[PET-OMAD-S (machine-learned potential)] LiF (Fm-3m, No. 225): shear modulus (VRH average) = 56.26 GPa, isotropic Young's modulus in the Voigt–Reuss–Hill (VRH) scheme = 138.5 GPa, stiffness matrix element C11 = 143.6 GPa, stiffness matrix element C12 = 56.90 GPa, stiffness matrix element C44 = 67.01 GPa, Poisson's ratio (Hill) = 0.231 [expt.: shear modulus = 45.8 GPa (single crystal, geometric mean [C44(C11-C12)/2]^1/2 from single-crystal stiffnesses), Young's modulus = 91 GPa, C11 = 111 GPa (cubic, single crystal, 298 K), C12 = 46.32 GPa (single crystal, 298 K), C44 = 63.64 GPa (NaCl type, single crystal, 298 K), Poisson's ratio = 0.214]
[DFT (PBEsol)] Sn2NiCu4Ag (Amm2, No. 38), (100) in-plane biaxial strain of +0.5% (remark: doubtful): energy relative to the unstrained structure = 0.340 meV per atom